hcp Au
functional: DFT-r2SCAN
ρ_calc: 18.58 g/cm^3
mean nearest-neighbour distance: 2.896 Å
unit cell dimension a: 2.896 Å
unit cell dimension c: 4.847 Å
average distance from Au to its 12 nearest neighbors: 2.920 Å
experimental value: a = 2.9, c = 4.88 Å (diffraction); Au (fc cubic, Fm-3m): density = 19.3 g/cm³ (293 K)

tetragonal Mg1 N1 Sc1 V2 (P4/mmm, tetragonal)
functional: DFT-r2SCAN
ρ_calc: 4.322 g/cm^3
mean nearest-neighbour distance: 2.207 Å
unit cell dimension a: 3.983 Å
unit cell dimension c: 4.485 Å
⟨d⟩ from the V site to its 2 NNs: 1.991 Å